Computed values

zinc-blende AlP (F-43m), (110) surface, 7.7 Å film by PET-OMAD-S (machine-learned potential) → surface formation energy 1.01 J m⁻²
tetragonal Ru₂ZnGe (#123), (110) slab, t_film = 6.3 Å by r²SCAN → mean nearest-neighbour distance 2.542 Å, film thickness measured between the outermost atomic centers 4.410 Å, smallest interatomic separation 2.491 Å
hexagonal InGaSe₂ (#186), nanosheet, layer count 2 by HSE06@PBE → computed lowest direct band-gap energy E_dir 1.757 eV
Ti, (001) film, about 12 Å thick, with Sb for the outermost Ti by PBE → vacuum work function 4.14 eV
3R-tungsten disulfide (#160) by vdW-DF-cx → average volume per atom 17.7 Å3/atom [expt.: volume = 17.74 Å³/atom (diffraction)]
orthorhombic MgSiN2 (Pna21), (010) surface, 9.7 Å film by HSE06 → computed lowest direct band-gap energy E_dir 4.353 eV [expt.: MgSiN2 (Pna21): smallest direct gap = 6.35 eV (film, optical transmittance)]
rhombohedral Cd₃ZnTe₃S (#160) by PBEsol → electron effective mass m* 0.07 m_0
monoclinic FeCoO₄ (#10), nanosheet, layer number N = 1 by optB88-vdW → net magnetic moment μ 0.50 μB/atom
CdI2-type rhodium ditelluride, (101̄0) slab, t_film = 6.8 Å by PBEsol (remark: doubtful) → density of states within about 0.2 eV of the Fermi energy 0.415 states/eV per atom
orthorhombic TaNbMo₂P₄ (#38), W_Mo defect (site 1 of 2), 1 out of 6 by r²SCAN → substitution energy 0.43 eV
rhombohedral Sr₄PtO₆ (#167), Fe_Pt defect, 1 out of 4 by PBEsol → total spin moment ms of the cell 2 Bohr magnetons, largest single-site spin moment (m_max) 1.744 Bohr magnetons
tetragonal SrSnPb₂ (#123) by WC → maximum zone-centre vibrational frequency of the computational cell 132.3 cm⁻¹
monoclinic NaO₄I (#15) by PBEsol+D3(BJ) → computed largest gap near EF 2.242 eV, computed E_LUMO − E_HOMO 2.242 eV
monoclinic HfZrAl₂N₄ (#10) by PBE → average volume per atom 10.5 Å3/atom
monoclinic MgCdZn₂O₄ (#6), P_O defect (next to 1 Cd, 2 Mg and 1 Zn), 1 out of 16 by PBEsol → total spin moment ms of the cell 1 Bohr magnetons, largest single-site spin moment (m_max) 0.227 Bohr magnetons
hexagonal AsTe (#194) by LDA → average volume per atom 24.9 Å3/atom